Simulation summary

rhombohedral aluminum carbide, under uniaxial strain of +3% in the [11-20] direction by RS-DDH → calculated band gap 1.71 eV; vs expt.: unstrained Al4C3 (R-3m): band gap 3.0 eV (approximate value)
P₂Se (space group P2₁/m) by LDA (remark: doubtful: the gap is so narrow that the bands may be crossed or inverted) → calculated band gap 0.03 eV
Y₂C₃N₆ (space group C2/m), -4.5% biaxial strain parallel to (001), zero out-of-plane strain by HSE06 → calculated band gap 3.45 eV
MgSc₂N (space group R-3m) by vdW-DF3-opt1 → calculated band gap 0.00 eV
double perovskite barium zinc tungstate by HISS+SOC → calculated band gap 5.30 eV
chalcopyrite zinc silicon arsenide by DD-RSH-CAM → calculated band gap 1.73 eV; vs expt.: band gap 1.7 eV (chalcopyrite, 300 K, direct)
MgZnS2 (space group I41/amd) by HSE06 → calculated band gap 2.03 eV
In₂Al₅As₄Sb₃ (space group R3m) by LDA → calculated band gap 0.00 eV
RbScTe₂ (space group R-3m) by DD-r2SCANH → calculated band gap 1.98 eV
Ag₃SbTe₄ (space group I-42m) by PBEsol → calculated band gap 0.00 eV
Zr₈SeS₃ (space group Imm2) by HSEsol → calculated band gap 0.00 eV
Bi4Te4SeS (space group P2/m) by vdW-DF2 → calculated band gap 0.34 eV
Hf3TaC2N2 (space group Cmmm), on the lattice of Hf3ZrC2N2 by LDA → calculated band gap 0.00 eV
Cd₃Zn₂Te₅ (space group R3m), under uniaxial strain of +3% in the [11-20] direction by HSE06 → calculated band gap 1.49 eV; vs expt.: Zn0.40Cd0.60Te (alloy, F-43m): band gap 1.84 eV (film, 4.5 K, exciton photoluminescence plus binding energy)
Cd₅S₃Se₂ (space group I-4m2) by HSE06 → calculated band gap 1.74 eV
ScCuIn (space group F-43m) by HSE12s → calculated band gap 0.00 eV
Nb₃TeSe₈ (space group C2/m) by HLE17 → calculated band gap 0.00 eV
BaZrO3 (space group I4/mcm) by HLE17 → calculated band gap 3.62 eV; vs expt.: BaZrO3 (cubic perovskite, Pm-3m): band gap 5.3 eV
CoCuPd₈ (space group Cmmm) by SOGGA → calculated band gap 0.00 eV
CuBiS2 (space group Pnma) by HSE06 → calculated band gap 1.33 eV; vs expt.: band gap 1.65 eV (approximate value)
CaScPt2Ga2 (space group P-3m1) by HSE06 → calculated band gap 0.00 eV
Li₄AuCl₃ (space group Pm-3m) by PBEsol0 → calculated band gap 4.86 eV
CdTe (cadmium telluride), pressure: 1 GPa by DD-r2SCANH → calculated band gap 1.75 eV; vs expt.: CdTe (sphalerite, F-43m) at ambient pressure: band gap 1.5 eV (at Γ)
Ca₅MgSSe₅ (space group Cm) by GW (G₀W₀@r2SCAN) → calculated band gap 4.10 eV
Hf₆N₂O (space group P-31m), pressure: 7.5 GPa by HSE06 → calculated band gap 0.00 eV
WHf₃O₈ (space group P-6m2) by r2SCAN+rVV10 → calculated band gap 0.00 eV
Zn₃Mg₂STe₄ (space group R3m) by r2SCANh → calculated band gap 1.45 eV
AlB5N6 (space group P3m1), +1.5% biaxial strain in the (0001) plane by HSE06 → calculated band gap 5.16 eV
BaNiZnAl₂ (space group I4mm) by HSE06 → calculated band gap 0.00 eV
SrGa₂O₄ (strontium gallate) (space group Pnma) by rMS-RPBEl → calculated band gap 3.32 eV; vs expt.: SrGa2O4 (phase not stated): optical gap 4.7 eV (optical absorption)
BeZnSe₂ (space group Pna2₁), pressure: 3 GPa by HSE06 → calculated band gap 3.87 eV
CuHg2BS4 (space group I-4) by HSE06 → calculated band gap 1.33 eV